| Formula | Space group | Case | Functional | Remark | Result | measured |
|---|---|---|---|---|---|---|
| NiSi2 | Fm-3m | - | optB86b-vdW | - | volume 13 Å³/atom | volume = 13.17 Å³/atom (diffraction) |
| HfF2Br2 | Cmmm | - | PBE+D3(BJ) | - | volume 29 Å³/atom | - |
| SnSi5C2Ge4 | Pm | - | optB88-vdW | - | formation energy 0.3 eV/atom | - |
| rock-salt CrN | Fm-3m | - | PBEsol | not the ground state | bulk modulus 209 GPa | bulk modulus = 257 GPa (powder, 300 K, synchrotron X-ray diffraction in a large-volume press) |
| In2Sc5N7 | R-3m | - | PBE | - | mean electron effective mass 0.50 m_e | - |
| L12 Ni3Pt | - | - | SevenNet-0 (machine-learned potential) | - | lowest optical phonon at the zone centre (negative if imaginary) 126.5 cm⁻¹ | - |
| marcasite-type RuP2 | Pnnm | - | r2SCAN | - | lattice constant a 5.111 Å; lattice constant b 5.899 Å; lattice constant c 2.897 Å; density 6.199 g/cm³; mean distance to the nearest neighbour 2.272 Å; shortest distance from Ru to its first shell of neighbours 2.356 Å | a = 5.117, b = 5.891, c = 2.871 Å (diffraction, on the paper's own axes), density = 6.256 g/cm³ (loellingite, 298 K) |
| TaHfN2 | Amm2 | +1% uniaxial strain parallel to [001] | PBEsol | - | longest distance from Hf to its first shell of neighbours 2.264 Å; mean transverse strain -0.227 % | - |
| ZnAuMn2 | P4/mmm | - | SevenNet-l3i5 (machine-learned potential) | doubtful: it relaxed to a cell whose proportions differ from the given one's by over 8% | volume 16 Å³/atom | - |
| TiSiC2 | P3m1 | - | PET-OMat-S (machine-learned potential) | - | elastic constant C44 36.13 GPa; Poisson's ratio (Hill average) 0.319; longitudinal speed of sound in a polycrystal 8.809 km/s; transverse speed of sound in a polycrystal 4.545 km/s; elastic Debye temperature 664.4 K | - |
| AlGa5In2N8 | Cm | +1.5% isotropic strain within the (100) plane | PBE | - | hole mass (harmonic mean over directions) 0.378 m_e; energy relative to the unstrained cell 5.627 meV/atom; mean in-plane stress, positive in tension 4.606 GPa | - |
| Cu2NiCo3 | Cm | - | MACE-MPA-0 (machine-learned potential) | without LO-TO splitting | highest zone-center phonon frequency 271 cm-1 | - |